Computed values

Substitutional Br on the S site (site 2 of 4) in RbVP₂S₇ [C2, #5] (1 in 28) was studied in HISS (remark: doubtful), where its calculated largest eigenvalue gap in the neighborhood of the Fermi level equals 1.874 eV and its calculated E_gap (HOMO-LUMO) equals 1.874 eV.
Within DD-RSH-CAM, Sc₂In₃Ga₃N₈ [P3m1, #156] is found to have a calculated largest eigenvalue gap in the neighborhood of the Fermi level of 1.808 eV and a calculated E_gap (HOMO-LUMO) of 1.808 eV.
Si substituting for Sn in Be2Sn2P3As [C2] (1 in 12) was studied in DD-PBE0, where its calculated largest eigenvalue gap in the neighborhood of the Fermi level equals 1.328 eV and its calculated E_gap (HOMO-LUMO) equals 1.328 eV.
Within B3LYP, substitutional Fe on the Mg site in trirutile magnesium tantalate (1 in 4) (remark: doubtful) is found to have a calculated largest eigenvalue gap in the neighborhood of the Fermi level of 2.762 eV. In the lab, MgTa2O6 (P42/mnm) shows an optical gap of 4.28 eV (at an unstated temperature, from the absorption edge in transmission, on a single crystal).
Within HSE, substitutional Al on the Ga site in rock-salt gallium nitride (3.7% Al) is found to have a calculated largest eigenvalue gap in the neighborhood of the Fermi level of 2.031 eV and a calculated E_gap (HOMO-LUMO) of 2.031 eV. As measured, undoped GaN (2H, P63mc) has a band gap of 3.39 eV (300 K).
Within r²SCAN, substitutional Zn on the Si site (site 1 of 3) in orthorhombic barium disilicide (1 in 32) is found to have a calculated largest eigenvalue gap in the neighborhood of the Fermi level of 0.787 eV and a calculated E_gap (HOMO-LUMO) of 0.787 eV. Measurements on undoped BaSi2 (orthorhombic BaSi2 type, Pnma) find a band gap of 1.3 eV (300 K, indirect).
Within GW (G0W0@r2SCAN), neutral antisite Si on the Zn sublattice (4-fold site) in MgZn₃Si₂O₈ [Imm2, #44] (28-atom cell) (remark: doubtful) is found to have a calculated largest eigenvalue gap in the neighborhood of the Fermi level of 2.403 eV.
Within GW (G0W0@r2SCAN), ilmenite-type zinc metastannate is found to have a calculated largest eigenvalue gap in the neighborhood of the Fermi level of 3.484 eV and a calculated E_gap (HOMO-LUMO) of 3.484 eV. In the lab, it shows a band gap of 3.7 eV (powder, optical absorption).